Calculated properties

When MgSrPCl (space group P3m1, no. 156) is calculated with DFT-LDA (remark: without LO-TO splitting), the top zone-centre optical mode is 318 cm^-1.
We ran GGA-PBEsol on In4Y3LaS12 (space group Pm, no. 6) and found that its electron band mass is 0.64 m_0.
When Ta2TiSi3C6 (space group P3m1) (+1.2% shear strain between [0001] and [11-20]) is calculated with HSE, the calculated band gap Eg is 0.0 eV.
We ran r²SCAN on zinc-blende SrO (remark: without LO-TO splitting) and found that its top zone-centre optical mode is 329 cm^-1. Experiment gives SrO (Fm-3m) a highest zone-centre phonon of 224 cm⁻¹.
When AgZn2W (space group P4/mmm, no. 123) is calculated with GGA-PBEsol (remark: doubtful), the average band velocity magnitude at EF is 7.740 10⁵ m/s.
We ran LC-ωPBE on AlZnAsS (space group R3m, no. 160) (-1.2% biaxial strain in the (0001) plane) and found that its calculated direct gap Eg,dir is 6.989 eV.
When Ti4NO (space group P2/m) (on the lattice of Ti4CO) is calculated with HSE, the calculated band gap Eg is 0.0 eV.
When GaEr2La (space group P4/mmm, no. 123) is calculated with r2SCAN+SOC, the maximum local spin moment is 2.743 Bohr magnetons and the highest atom-resolved orbital moment mL in absolute value is 1.057 Bohr magnetons.
When Ga3Y6Mg2Si (space group I4mm, no. 107) (-0.8% biaxial strain in the (001) plane) is calculated with HSE, the N(E) within ~0.4 eV of EF is 0.479 states/eV per atom, the elastic strain energy is 0.953 meV atom⁻¹ and the average in-plane stress (tensile positive) is -0.691 GPa.
When AlKGeO4 (space group I-4, no. 82) is calculated with r²SCAN, the ε(0) is 6.
When FeBaO3 (space group Pm-3m, no. 221) (-0.75% biaxial strain in the (001) plane) is calculated with PBEsol+SOC, the N(E) within ~0.2 eV of EF is 0.231 states/eV per atom, the maximum local spin moment is 2.779 Bohr magnetons and the highest atom-resolved orbital moment mL in absolute value is 0.026 Bohr magnetons.
We ran GGA-PBEsol on CuCa2O3 (space group Immm, no. 71) (-3% uniaxial strain along [100]) and found that its atomic volume is 12 Å³ per atom. Experiment gives unstrained CuCa2O3 (Immm) a volume of 12.56 Å³/atom (diffraction).
When SnCdCu2Te4 (space group I-42m, no. 121) (-0.8% uniaxial strain along [001]) is calculated with MACE-MPA-0 (machine-learned potential), the atomic volume is 31 Å³ per atom.
When ScNbCo4 (space group F-43m) is calculated with GGA-PBEsol, the heat of formation is -0.3 eV/atom.
When In2MgSe4 (space group Fd-3m, no. 227) is calculated with DD-RSH-CAM, the calculated band gap Eg is 2.1 eV.
We ran GGA-PBEsol on ZnMg5Te6 (space group P31m, no. 157) and found that its heat of formation is -0.7 eV/atom.
We ran PET-OMat-S (machine-learned potential) on InTaTiC (space group P63mc, no. 186) and found that its lowest zone-center optical phonon frequency (negative if imaginary) is 57.91 cm^-1.
When BiAgTe2 (space group R-3m, no. 166) is calculated with GGA-PBEsol (remark: without LO-TO splitting), the top zone-centre optical mode is 117 cm^-1.
We ran r²SCAN on Ag3Ti2 (space group C2/m, no. 12) (remark: doubtful: two programs disagree under PBEsol) and found that its b-axis lattice constant is 4.061 Å and its unit-cell edge length c is 6.434 Å.
We ran r²SCAN on B2PSb (space group R3m, no. 160) and found that its cell parameter a is 3.469 Å, its unit-cell edge length c is 17.08 Å, its density is 4.880 g/cm3, its mean nearest-neighbour (NN) spacing is 2.033 Å, its d_min(P–first shell) is 1.929 Å and its maximum distance from P to its first-shell neighbors is 2.093 Å.
When chalcopyrite AlAgSe2 (at 2 GPa) is calculated with PBEsol+D3(BJ), the atomic volume is 23 Å³ per atom. Experimentally, AlAgSe2 (I-42d) at ambient pressure has a volume of 23.83 Å³/atom (diffraction).
We ran SevenNet-l3i5 (machine-learned potential) on TlK2RbBr4 (space group P2/m, no. 10) and found that its heat of formation is -1.6 eV/atom.
We ran SevenNet-l3i5 (machine-learned potential) on Zr3TaHf2N6 (space group R32, no. 155) and found that its heat of formation is -1.6 eV/atom.
We ran GGA-PBEsol on CuCNO (space group P63mc) and found that its calculated band gap Eg is 1.4 eV.
When CdHg3SSe3 (space group Pm) is calculated with HISS, the hole effective mass (harmonic mean over directions) is 0.165 m_0 and the mixing energy relative to Cd4SSe3 and Hg4SSe3 in the Pm structure is -0.418 meV atom⁻¹.
We ran DSH on InCsS2 (space group I-4m2, no. 119) and found that its calculated direct gap Eg,dir is 3.507 eV.
We ran PET-OMat-S+D3(BJ) (machine-learned potential) on Al3GaInScP6 (space group P3, no. 143) and found that its atomic volume is 22 Å³ per atom.
When Ga2Au2S3Se (space group C2, no. 5) is calculated with HSE, the density is 6.646 g/cm3, the mean nearest-neighbour (NN) spacing is 2.337 Å, the cell parameter a is 12.12 Å, the b-axis lattice constant is 5.758 Å, the unit-cell edge length c is 5.779 Å and the interaxial angle β in the conventional cell is 118.6 °.
When Pb3Mn4Ba2Ge (space group Amm2, no. 38) is calculated with GGA-PBEsol (remark: not the ground state), the total magnetic moment per atom is 1.4 μB/atom.
When Cd3As2O8 (space group P-1, no. 2) is calculated with r2SCAN+rVV10, the hole effective mass (harmonic mean over directions) is 1.690 m_0.
When CaZrPd2 (space group P4/mmm) is calculated with SevenNet-l3i5 (machine-learned potential), the atomic volume is 21 Å³ per atom.
When HfSrO3 (space group R-3, no. 148) (-1% biaxial strain in the (0001) plane) is calculated with GGA-PBEsol, the atomic volume is 14 Å³ per atom.